First-principles data

| formula | space group | system | functional | result | experiment |
|---|---|---|---|---|---|
| RbCoCl₄ | #88 | - | r2SCAN+U | enthalpy of formation -1.26 eV/atom | - |
| CeIrGe | #62 | - | r²SCAN | enthalpy of formation -0.93 eV/atom | - |
| NbHSe₂ | #160 | no spin | r2SCAN+rVV10 | average volume per atom 17.0 A^3/atom | - |
| Ti₂RuPd | #225 | - | PBE | calculated density 8.24 g/cm^3; formation energy with respect to competing phases 89 meV atom⁻¹; energy of cohesion 5.82 eV/atom; D(EF) 1.18 per eV per atom | - |
| Ba₄O₂TeSe | #99 | - | r2SCAN+rVV10 | calculated density 5.38 g/cm^3; formation energy with respect to competing phases 21 meV atom⁻¹; energy of cohesion 5.02 eV/atom | - |
| NaIr₂Ge₂ | #139 | - | r²SCAN | calculated density 10.40 g/cm^3; energy of cohesion 5.02 eV/atom; D(EF) 0.43 per eV per atom | - |
| LaAuO₃ | #12 | - | HSE06 | computed VBM–CBM gap 3.49 eV | - |
| rubidium hexafluorozirconate | #225 | - | r2SCAN+U | computed VBM–CBM gap 7.87 eV | - |
| Cs2AgGaF6 | R-3m | - | r2SCAN+rVV10 | calculated density 5.28 g/cm^3; formation energy with respect to competing phases 15 meV atom⁻¹; energy of cohesion 4.04 eV/atom | - |
| LiMn₂AgAs₂ | #93 | - | HSE06 | average volume per atom 19.4 A^3/atom | - |
| AgMn2F6 | R3 | - | r2SCAN+U | average volume per atom 13.6 A^3/atom | - |
| Cs₂TlNbTe₄ | #70 | - | r2SCAN+rVV10 | calculated density 4.88 g/cm^3; formation energy with respect to competing phases 50 meV atom⁻¹; energy of cohesion 3.38 eV/atom | - |
| SrIr₂Sn₂ | #129 | - | r²SCAN | bulk modulus B0 116 GPa | - |
| alpha-cesium chromium trichloride | #194 | - | PBE | average volume per atom 29.3 A^3/atom | CsCrCl3 (P63mc): volume = 28.38 Å³/atom (diffraction) |
| Mg3OCl4 | Ima2 | - | PBE | average volume per atom 30.7 A^3/atom | - |
| TiGe2O6 | P42/mnm | - | r²SCAN | high-frequency dielectric constant ε∞ (r2SCAN) 4.99 | - |
| Na₃Gd₂Ir₂O₈ | #3 | - | r²SCAN | enthalpy of formation -1.99 eV/atom | - |
| SRO | #74 | double counting: following, kelvin: 600 | PBEsol+DMFT at 600 K | magnetic-ion character at the poorer band edge in DMFT, set to 0 if gapless or if a wide band determines the gap 0.0 % | - |
| Cs₂C₇N₁₀ | #1 | - | r2SCAN+rVV10 | average volume per atom 15.2 A^3/atom | - |
| LiMnRuCl₆ | #149 | - | r2SCANh | band gap calculated with the r2SCANh hybrid functional 1.46 eV; ΔEg (smallest vertical gap minus band gap, r²SCANh) 0.11 eV | - |
| CsUOCl4 | P4/m | - | r²SCAN | calculated density 3.86 g/cm^3; formation energy with respect to competing phases -21 meV atom⁻¹; energy of cohesion 4.48 eV/atom | - |
| Li₂CeSi₂ | #139 | - | PBE | magnetization M 0.00 μ_B/atom | - |
| KLiCrO₄ | #23 | - | r²SCAN | magnetization M 0.00 μ_B/atom | - |
| CsHgSb | #187 | - | HSEsol | magnetization M 0.00 μ_B/atom | - |